Ce(CO3)F (P-62c): theory against experiment

Density. Calculations give 5.09 g/cm³ with r²SCAN+U. Experiment gives 5 g/cm³ (hexagonal), 4.99 g/cm³ (bastnaesite, natural mineral, Ce partly replaced by other rare earths) and 4.948 g/cm³ (bastnaesite).

Volume. Calculations give 11.91 Å³/atom with r²SCAN+U. In the lab it is 11.90 Å³/atom (diffraction) and 12.07 Å³/atom (diffraction).